CaSc2Te4 (P2/m) | r2SCAN+rVV10 | mean atomic volume 31 A^3/atom
DyRh3B (Pm-3m) | r2SCAN | mean atomic volume 14 A^3/atom; vs experimental value: volume = 14.48 Å³/atom (diffraction)
MgTaRu2 (Fm-3m) | r2SCAN | mean atomic volume 15 A^3/atom
β-Nb2N, NM calculation | r2SCAN | mean atomic volume 13 A^3/atom